{"compound": "Al2InN6Sc3", "space_group": "P-1, No. 2", "system": "P-1 ordering, 43% unlike pairs", "method": "DFT-PBEsol", "electron effective mass [m_e]": 0.53}
{"compound": "F6SrV", "space_group": "Cmme, No. 67", "method": "PBE+U", "cell volume per atom [Å³/atom]": 13.0}
{"compound": "RbNiF3", "space_group": "Pm-3m", "experimental value": "RbNiF3 (P63/mmc): net moment = 0.151 μB/atom (at 4.2 K, from the saturation magnetisation, on a single crystal)", "method": "DFT-PBEsol", "magnetization M [Bohr magnetons per atom]": 0.00}
{"compound": "PbSe8Sn3", "space_group": "Cmmm, No. 65", "method": "DFT-PBEsol", "heat of formation [eV/atom]": -0.07}
{"compound": "LaBiFe2O6", "space_group": "R32", "system": "no spin", "method": "DFT-PBEsol", "cell volume per atom [Å³/atom]": 10.8}
{"compound": "AlFe2Mn", "space_group": "I4/mmm, No. 139", "system": "under 3 GPa", "method": "DFT-r2SCAN", "largest on-site spin moment [μB]": 2.569}
{"compound": "ClHNa2", "space_group": "P4/mbm, No. 127", "method": "DFT-PBE", "harmonic mean of the directional hole effective masses [m_e]": 1.103, "elastic stiffness coefficient c11 [GPa]": 50.71, "elastic stiffness coefficient c12 [GPa]": 4.81, "elastic stiffness coefficient c13 [GPa]": -1.40, "elastic stiffness coefficient c33 [GPa]": 82.23}
{"compound": "GaS", "space_group": "P-6m2, No. 187", "experimental value": "GaS (P63/mmc): formation enthalpy = -50 kcal/mol (298 K)", "method": "PBE+D3(BJ)", "heat of formation [eV/atom]": -0.72}
{"compound": "Ni3Si8Zr", "space_group": "C222, No. 21", "method": "DFT-PBE", "remark": "doubtful: it includes the strain energy of another functional's geometry", "heat of formation [eV/atom]": -0.06}
{"compound": "Al2AsP", "space_group": "R3m, No. 160", "method": "GFN1-xTB (tight binding)", "bulk modulus B [GPa]": 69}
{"compound": "GeSi", "space_group": "Cm, No. 8", "method": "HSE06@PBE", "computed E_g^dir [eV]": 1.365}
{"compound": "orthorhombic GeNi", "system": "-0.8% uniaxial deformation along [100]", "experimental value": "GeNi (Pnma): a = 5.4, b = 3.45, c = 5.85 Å (powder, X-ray diffraction, on the paper's own axes)", "method": "DFT-PBEsol", "a [Å]": 5.271, "lattice parameter b [Å]": 3.455, "c-axis lattice parameter [Å]": 5.738, "density [g cm⁻³]": 8.348, "nearest-neighbor distance averaged over all atoms [Å]": 2.319, "smallest first-neighbour distance of nickel [Å]": 2.319}
{"compound": "RuNi2Cd", "space_group": "Fm-3m", "method": "DFT-PBE", "magnetization M [Bohr magnetons per atom]": 0.60}
{"compound": "GeO4Si", "space_group": "Cmmm, No. 65", "system": "-1% uniaxial deformation along [100]", "method": "PET-OMat-S+D3(BJ) (machine-learned potential)", "cell volume per atom [Å³/atom]": 8.6}
{"compound": "Mg2CdZnTe4", "space_group": "P3m1", "method": "DFT-r2SCAN", "electron effective mass [m_e]": 0.16}
{"compound": "KCdSb", "space_group": "P4/nmm", "system": "+1.5% uniaxial strain along [110]", "method": "r2SCAN+SOC", "total energy per atom referenced to zero strain [meV/atom]": 0.838, "uniaxial stress (tension positive) [GPa]": 0.548}